1. ZrMnGa (space group Imma): DFT (r2SCAN) magnetic polarization J 0.57 T, spin polarization P at the Fermi energy -19 %
2. RhPd2Pt5 (space group Fmmm): DFT (r2SCAN) magnetic polarization J 0.39 T, spin polarization P at the Fermi energy -20 %
3. ordered Cs0.5Rb0.5O2 (space group No. 12): DFT (r2SCAN) magnetic polarization J 0.18 T
4. TiNi12Ga3 (space group P4/mmm): DFT (r2SCAN) magnetic polarization J 0.17 T, spin polarization P at the Fermi energy -69 %
5. NH4GdP4O12 (space group C2/c): DFT (r2SCAN) magnetic polarization J 0.34 T
6. Mn-Co compound MnCo5 (space group No. 123): DFT (r2SCAN) magnetic polarization J 2.20 T, spin polarization P at the Fermi energy -71 %
7. lanthanum iridium bismuth antimonide (La2Ir4BiSb3) (space group No. 115): DFT (r2SCAN) magnetic polarization J 0.043 T, spin polarization P at the Fermi energy 13 %
8. lithium plutonium bromide (LiPuBr3) (space group No. 11): r2SCAN+U magnetic polarization J 0.43 T
9. Fe-Pd-Pt compound Fe2Pd6Pt (space group No. 14): DFT (r2SCAN) magnetic polarization J 0.78 T, spin polarization P at the Fermi energy -57 %
10. thallium lead bromide (Tl3Pb2Br8) (space group No. 12): r2SCAN+rVV10 magnetic polarization J 0.025 T, spin polarization P at the Fermi energy -58 %
11. cubic CoSe2 (space group No. 205): DFT (r2SCAN) magnetic polarization J 0.23 T, spin polarization P at the Fermi energy 99 %
12. lanthanum silver arsenide (LaAgAs) (space group No. 194): DFT (r2SCAN) magnetic polarization J 0.054 T, spin polarization P at the Fermi energy -26 %
13. iron aluminum carbide (Fe6Al2C) (space group No. 123): DFT (r2SCAN) magnetic polarization J 0.62 T, spin polarization P at the Fermi energy -12 %
14. Co-Ni compound CoNi (space group No. 5): DFT (r2SCAN) magnetic polarization J 1.41 T, spin polarization P at the Fermi energy -71 % [experimental value: CoNi (alloy, Fm-3m): saturation moment per atom = 1.235 μB (magnetic induction)]
15. CuTi2O10P2 (space group No. 14): DFT (r2SCAN) magnetic polarization J 0.066 T
16. Ce2Sb (space group I4/mmm): r2SCAN+rVV10 magnetic polarization J 0.018 T, spin polarization P at the Fermi energy -3 %
17. NaCaVCl6 (space group P-31c): r2SCAN+U+rVV10 magnetic polarization J 0.11 T
18. scandium iron phosphide (Sc6FeP2) (space group No. 26): DFT (r2SCAN) magnetic polarization J 0.16 T, spin polarization P at the Fermi energy 35 %
19. rubidium chromium uranium selenide (Rb2CrU2Se6) (space group No. 12): r2SCAN+rVV10 magnetic polarization J 0.27 T
20. Mg-Ni-Cu compound Mg5NiCu4 (space group No. 123): DFT (r2SCAN) magnetic polarization J 0.021 T, spin polarization P at the Fermi energy -8 %
21. Ti-Mn-Al compound Ti3Mn2Al3 (space group No. 71): DFT (r2SCAN) magnetic polarization J 0.10 T, spin polarization P at the Fermi energy -1 %
22. Nb2Mn5AlB2 (space group P4/mbm): DFT (r2SCAN) magnetic polarization J 0.74 T, spin polarization P at the Fermi energy -40 %
23. KWO8P2 (space group No. 14): r2SCAN+U magnetic polarization J 0.067 T
24. cesium potassium uranium oxide (Cs3K2UO6) (space group No. 12): DFT (r2SCAN) magnetic polarization J 0.046 T, spin polarization P at the Fermi energy -99 %